{"formula": "LiTaIrAl", "sg": "F-43m", "xc": "GGA-PBEsol", "bulk modulus [GPa]": 190}
{"formula": "Nb5Se2", "sg": "I4/mmm", "xc": "optPBE-vdW", "density of states within about 0.4 eV of the Fermi level [states/eV per atom]": 0.741}
{"formula": "AuCu3-type YbIn3", "case": "(111) surface, t_film = 10.5 Å", "xc": "r²SCAN+SOC", "work function [eV]": 3.9}
{"formula": "Ag9Cu", "sg": "Pmmm", "case": "(110) surface, t_film = 9.3 Å", "xc": "HSE12s", "work function [eV]": 4.2}
{"formula": "cobalt monogermanide", "sg": "R-3m", "xc": "mBEEF", "net magnetic moment [μB/atom]": 0.5}
{"formula": "NbPd8", "case": "(100) surface slab, roughly 8 Å in thickness, corresponding to a {110} face of the cubic parent", "xc": "GGA-PBEsol", "work function [eV]": 4.9}
{"formula": "Hf3PtS4Te4", "sg": "P2/m", "case": "neutral native S interstitial (S_i), 24-atom supercell, elemental reference states", "xc": "r²SCAN+D3(BJ)", "formation energy [eV]": 0.1}
{"formula": "MnPd2Au", "sg": "P4/mmm", "xc": "GGA-PBEsol", "bulk modulus [GPa]": 179}
{"formula": "ZrCr6Ge6", "sg": "P6/mmm", "case": "neutral C interstitial (C_i), simulation box of 39 atoms", "xc": "r²SCAN+rVV10", "density of states within about 0.4 eV of the Fermi level [states/eV per atom]": 0.715}
{"formula": "YFeGe2", "sg": "R-3m", "xc": "GGA-PBEsol", "remark": "not the ground state; without LO-TO splitting", "highest zone-center phonon frequency [cm-1]": 269}
{"formula": "Sr2RuGa3", "sg": "P63/mmc", "case": "neutral Ru vacancy (V_Ru), simulation box of 36 atoms", "xc": "GGA-PBEsol", "density of states within about 0.4 eV of the Fermi level [states/eV per atom]": 0.610}
{"formula": "PdAuBi4", "sg": "P21/c", "xc": "r²SCAN", "density of states within about 0.4 eV of the Fermi level [states/eV per atom]": 0.451}
{"formula": "Ti3MoCo2", "sg": "P4/mmm", "case": "(101) surface, t_film = 11.4 Å", "xc": "r²SCAN+rVV10", "work function [eV]": 4.2}
{"formula": "In3Al2N3P2", "sg": "Cm", "case": "(010) surface, t_film = 5.4 Å", "xc": "HSE06", "electron affinity [eV]": 4.1}
{"formula": "SrCu2O2", "sg": "Fddd", "case": "Ga substituting for Cu, 1 in 12", "xc": "rev-vdW-DF2", "theoretical widest gap near the Fermi level [eV]": 1.234, "theoretical gap between filled and empty levels [eV]": 1.234, "experimental value": "SrCu2O2 (phase not stated): band gap 3.3 eV (approximate, p-type)"}
{"formula": "Hf2Ti4SiGeO16", "sg": "Immm", "xc": "r²SCAN", "mean distance from Si to its 6 nearest neighbours [Å]": 1.826}
{"formula": "Cu3Sn2Bi", "sg": "P63/mmc", "case": "(10-10) surface, t_film = 7.3 Å", "xc": "r²SCAN+SOC", "work function [eV]": 4.4}
{"formula": "CaGa4O7", "sg": "C2/c", "xc": "PBEsol+D3", "remark": "doubtful: it includes the strain energy of another functional's geometry", "formation energy [eV/atom]": -2.2}
{"formula": "tantalum triselenide", "sg": "P21/m", "xc": "r²SCAN+D3(BJ)", "lattice constant a [Å]": 9.880, "lattice constant b [Å]": 3.506, "lattice constant c [Å]": 10.48, "density [g/cm³]": 7.975, "mean distance to the nearest neighbour [Å]": 2.620, "β of the conventional cell [°]": 106.5, "experimental value": "a = 9.834, c = 10.421 Å (single crystal, 295 K, single-crystal X-ray diffraction, on the paper's own axes)"}
{"formula": "YLu3Cu4C4", "sg": "I-42m", "xc": "optPBE-vdW", "remark": "doubtful: it includes the strain energy of another functional's geometry", "formation energy [eV/atom]": -0.3}
{"formula": "CsGaP", "sg": "Immm", "case": "(100) surface, 7.7 Å film", "xc": "r²SCAN+D3(BJ)-ATM+SOC", "theoretical band gap [eV]": 0.9}
{"formula": "Ir3Rh", "case": "(111) film, about 9 Å thick, with Fe for the outermost Rh", "xc": "HSE06", "theoretical band gap [eV]": 0.0}
{"formula": "AgCrTe2", "sg": "R-3m", "case": "(11-20) surface, t_film = 7.9 Å", "xc": "r²SCAN", "surface energy [J/m2]": 0.4}
{"formula": "AuNi5Te8", "sg": "I-4m2", "case": "neutral Te vacancy (V_Te) (next to 4 Ni), simulation box of 28 atoms", "xc": "r²SCAN", "density of states within about 0.4 eV of the Fermi level [states/eV per atom]": 0.561}
{"formula": "Y3ScO6", "sg": "R-3", "case": "S incorporated on the O sublattice (S_O) (site 2 of 2), site fraction 1/24", "xc": "LDA", "theoretical widest gap near the Fermi level [eV]": 3.868, "theoretical gap between filled and empty levels [eV]": 3.868}
{"formula": "BaSrMgTaO6", "sg": "F-43m", "xc": "r²SCAN+SOC", "density of states within about 0.4 eV of the Fermi level [states/eV per atom]": 0.673}
{"formula": "Ti3FeCoIr", "sg": "I4/mmm", "xc": "LDA", "remark": "doubtful: it includes the strain energy of another functional's geometry", "formation energy [eV/atom]": -0.6}
{"formula": "LaRuZn", "case": "(10-10) film, about 12 Å thick (on the ordered crystal's own axes), with Pr for the outermost La", "xc": "GGA-PBEsol", "work function [eV]": 3.4}
{"formula": "Heusler DyPd2In", "case": "(110) surface, t_film = 4.7 Å", "xc": "GAM", "remark": "doubtful", "density of states within about 0.2 eV of the Fermi level [states/eV per atom]": 2.636}
{"formula": "MgZr6N", "sg": "P-1", "case": "Ti incorporated on the Zr sublattice (Ti_Zr) (14-fold site), site fraction 1/18", "xc": "HSE06", "density of states within about 0.4 eV of the Fermi level [states/eV per atom]": 0.631}
{"formula": "β-indium monoselenide", "case": "Al incorporated on the In sublattice (Al_In), site fraction 1/16", "xc": "r²SCAN+D3(BJ)", "lattice constant a [Å]": 4.002, "lattice constant c [Å]": 17.02, "mean distance from the doped site to its 4 nearest neighbours [Å]": 2.508, "change in volume per atom [%]": -1.063}
{"formula": "Ga3AlN3P", "sg": "R3m", "case": "As incorporated on the N sublattice (As_N), site fraction 1/12", "xc": "AM05", "remark": "doubtful: it includes the strain energy of another functional's geometry", "substitution energy [eV]": 1.1}